layered perovskite Sr2RuO4: calculated and measured properties

Shear modulus
- calculated, DFT (r2SCAN): 78 GPa
- calculated, PBE+D3: 64.9 GPa
- calculated, revPBE: 62.5 GPa
- calculated, RPBE: 61.2 GPa
- calculated, revPBE+D3: 63.8 GPa
- calculated, BEEF-vdW: 64.1 GPa
- calculated, DFT (LDA): 73.9 GPa
- calculated, DFT-PBE: 61.2 GPa
- calculated, LAK: 75 GPa
- calculated, PBE0: 78.1 GPa
- calculated, rev-vdW-DF2: 66.5 GPa
- calculated, hybrid DFT (HSE06): 76.4 GPa
- calculated, vdW-DF-cx: 67.8 GPa
- calculated, DFT-PBEsol: 67.9 GPa
- expt.: 66.8 GPa (a Voigt average, at room temperature, from the elastic constants, on a single crystal)
- expt.: 66.79 GPa (single crystal, 295 K)

C12
- calculated, MS2: 61.8 GPa
- calculated, hybrid DFT (HSE06): 73.6 GPa
- calculated, BEEF-vdW: 83.9 GPa
- calculated, DFT-PBE: 135 GPa
- calculated, DFT (LDA): 160 GPa
- calculated, r2SCAN0: 77.8 GPa
- calculated, r2SCAN+D3: 64.2 GPa
- calculated, revPBE+D3: 137 GPa
- calculated, vdW-DF2: 82.3 GPa
- calculated, r2SCAN+rVV10: 76.1 GPa
- calculated, DFT-PBEsol: 148 GPa
- calculated, PBE+D3: 140 GPa
- calculated, DFT (r2SCAN): 63 GPa
- calculated, PBE0: 76.4 GPa
- expt.: 128 GPa (single crystal, 4 K, pulse-echo ultrasound)
- expt.: 106 GPa (single crystal, 300 K, resonant ultrasound spectroscopy)

Volume
- calculated, DFT (LDA): 12.9 Å³/atom
- calculated, PBE0: 13.62 Å³/atom
- calculated, DFT-PBEsol: 13.3 Å³/atom
- calculated, optB88-vdW: 13.76 Å³/atom
- calculated, DFT-PBE: 13.86 Å³/atom
- calculated, DFT (r2SCAN): 13.72 Å³/atom
- calculated, HSE06+D3: 13.26 Å³/atom
- calculated, PET-MAD-S 1.6 (machine-learned potential): 13.57 Å³/atom
- calculated, LAK: 14.17 Å³/atom
- calculated, hybrid DFT (HSE06): 13.62 Å³/atom
- calculated, MACE-MPA-0 (machine-learned potential): 14.06 Å³/atom
- calculated, PBE+D3: 13.57 Å³/atom
- calculated, r2SCANh: 13.63 Å³/atom
- calculated, vdW-DF-cx: 13.42 Å³/atom
- expt.: 13.60 Å³/atom (diffraction)
- expt.: 13.56 Å³/atom (diffraction)
- expt.: 13.75 Å³/atom (diffraction)

C33
- calculated, rev-vdW-DF2: 251 GPa
- calculated, vdW-DF2: 210 GPa
- calculated, HSEsol: 281 GPa
- calculated, AM05: 246 GPa
- calculated, DFT (LDA): 288 GPa
- calculated, LAK: 243 GPa
- calculated, PBE0: 259 GPa
- calculated, DFT-PBEsol: 257 GPa
- calculated, DFT (r2SCAN): 252 GPa
- calculated, hybrid DFT (HSE06): 256 GPa
- calculated, MS2: 247 GPa
- calculated, revPBE: 200 GPa
- calculated, optB86b-vdW: 249 GPa
- calculated, DFT-PBE: 224 GPa
- expt.: 257.2 GPa (tetragonal layered perovskite, single crystal, 4 K, resonant ultrasound spectroscopy)

C11
- calculated, LAK: 286 GPa
- calculated, vdW-DF-cx: 257 GPa
- calculated, PBE+D3: 243 GPa
- calculated, DFT (r2SCAN): 314 GPa
- calculated, DFT-PBE: 227 GPa
- calculated, hybrid DFT (HSE06): 304 GPa
- calculated, DFT-PBEsol: 261 GPa
- calculated, r2SCANh: 310 GPa
- calculated, vdW-DF3-opt2: 260 GPa
- calculated, RPBE: 221 GPa
- calculated, PBE0: 308 GPa
- calculated, DFT (LDA): 291 GPa
- calculated, BLYP: 223 GPa
- calculated, optB86b-vdW: 248 GPa
- expt.: 232 GPa (single crystal, 300 K, resonant ultrasound spectroscopy)

Lattice constant a
- calculated, hybrid DFT (HSE06): 3.873 Å
- calculated, revTPSS: 3.869 Å
- calculated, rev-vdW-DF2: 3.854 Å
- calculated, r2SCAN0: 3.865 Å
- calculated, DFT (LDA): 3.794 Å
- calculated, RPBE: 3.925 Å
- calculated, DFT (r2SCAN): 3.855 Å
- calculated, AM05: 3.835 Å
- calculated, optB88-vdW: 3.873 Å
- calculated, HSEsol: 3.839 Å
- calculated, DFT-PBEsol: 3.833 Å
- calculated, DFT-PBE: 3.881 Å
- calculated, PBE0: 3.874 Å
- calculated, MS2: 3.891 Å
- expt.: 3.887 Å (diffraction)

Debye temperature
- calculated, PBE0: 504 K
- calculated, LAK: 494 K
- calculated, r2SCAN+D4: 504 K
- calculated, HSEsol: 512 K
- calculated, hybrid DFT (HSE06): 498 K
- calculated, r2SCAN+rVV10: 501 K
- calculated, DFT-PBEsol: 468 K
- calculated, PBE+D3: 459 K
- calculated, DFT (LDA): 485 K
- calculated, DFT (r2SCAN): 500 K
- calculated, r2SCAN0: 516 K
- calculated, vdW-DF3-opt2: 476 K
- calculated, HSE06+D3: 515 K
- calculated, DFT-PBE: 447 K
- expt.: 410 K (calorimetric, T^3 term of the specific heat)
- expt.: 465 K (300 K, from elastic constants by resonant ultrasound spectroscopy)

Lattice constant c
- calculated, DFT-PBEsol: 12.72 Å
- calculated, DFT (r2SCAN): 12.8 Å
- calculated, B3LYP: 12.86 Å
- calculated, PBE+D3: 12.79 Å
- calculated, optB88-vdW: 12.84 Å
- calculated, PBE0: 12.7 Å
- calculated, revPBE+D3: 12.81 Å
- calculated, AM05: 12.71 Å
- calculated, vdW-DF-cx: 12.73 Å
- calculated, hybrid DFT (HSE06): 12.71 Å
- calculated, optB86b-vdW: 12.79 Å
- calculated, DFT-PBE: 12.89 Å
- calculated, DFT (LDA): 12.54 Å
- calculated, HSEsol: 12.58 Å
- expt.: 12.732 Å (diffraction)

Plasma energy
- calculated, DFT (r2SCAN): 2.5 eV
- calculated, r2SCAN, from the Fermi surface: 2.5 eV
- expt.: 3.4 eV (in the basal plane, the total of two Drude terms, at 290 K, by reflectivity and ellipsometry, on a single crystal)

C44
- calculated, hybrid DFT (HSE06): 62.3 GPa
- calculated, DFT-PBE: 61.7 GPa
- calculated, BEEF-vdW: 60.1 GPa
- calculated, PBE0: 64.5 GPa
- calculated, DFT-PBEsol: 64.3 GPa
- calculated, DFT (r2SCAN): 64.7 GPa
- calculated, AM05: 64.1 GPa
- calculated, DFT (LDA): 67.3 GPa
- calculated, vdW-DF3-opt2: 63.5 GPa
- calculated, RPBE: 58.6 GPa
- calculated, r2SCAN0: 66.1 GPa
- calculated, LAK: 66.5 GPa
- calculated, r2SCANh: 62.5 GPa
- calculated, rev-vdW-DF2: 63.9 GPa
- expt.: 69.5 GPa (tetragonal layered perovskite, single crystal, 4 K, resonant ultrasound spectroscopy)
- expt.: 65.7 GPa (300 K, resonant ultrasound spectroscopy)